GGA-PBEsol run on Hf2ZrTaO8 (Amm2), -1.5% uniaxial strain along [010] finished: d_max from Zr to its first coordination shell = 2.363 Å, mean lateral strain ε_lat = 0.548 %
rev-vdW-DF2 run on SnMoSe4 (P2/m, #10) finished: average volume per atom = 23.5 A^3/atom
GGA-PBEsol run on Pb3ZrSn2O9 (Cm, #8) finished: mass density = 8.634 g/cm3, average nearest-neighbour interatomic distance = 2.109 Å, cell parameter a = 10.18 Å, lattice constant b = 5.806 Å, c lattice constant = 7.122 Å, lattice parameter β (conventional cell) = 90.49 deg
Vashishta (force field) run on 6H-SiC (P6_3mc, #186), (0001) plane strained biaxially by +1.6% finished: average volume per atom = 10.5 A^3/atom; vs experiment: unstrained SiC (6-layer polytype, P63mc): volume = 10.36 Å³/atom (diffraction)
GGA-PBE run on Al2MnAg (P4/mmm, #123), same cell size and shape as Al2MnCu finished: magnetic moment per atom = 0.34 μ_B/atom
LDA run on AlVC2 (P6_3mc, #186) finished: computed E_g (direct) = 0.805 eV
rigid-ion Morse (force field) run on GeSi3O8 (P-4), +1.5% biaxial strain in the (001) plane, other dimensions held (remark: doubtful) finished: total energy per atom referenced to zero strain = 6.548 meV atom⁻¹, direction-averaged in-plane stress σ_ip (positive for tension) = 3.797 GPa
GGA-PBE run on MoCu5 (Cm), on the lattice of MoRu5 finished: density of states within about 0.2 eV of the Fermi energy = 0.722 states/eV per atom
SevenNet-l3i5 (machine-learned potential) run on SnPb2SiGe4 (Amm2, #38), (010) plane strained biaxially by -1.5% finished: average volume per atom = 28.7 A^3/atom
MACE-MPA-0+D3(BJ) (machine-learned potential) run on Al4NPAs2 (I-4, #82) finished: elastic tensor component C44 = 56.46 GPa, Poisson's ratio (Hill) = 0.338, empirically estimated Vickers hardness = 5.971 GPa, v_L (polycrystal) = 6.837 km/s, shear sound speed (polycrystalline) = 3.383 km/s, Debye temperature from elastic constants = 429.9 K
r²SCAN run on Sr3LaCoO6 (R-3c, #167) finished: maximum site-projected spin moment = 0.000 μB
r2SCAN+D3(BJ)-ATM run on Nb3WO8 (C2/m, #12), (001) plane strained biaxially by -2.25% finished: density of states within about 0.4 eV of the Fermi energy = 0.400 states/eV per atom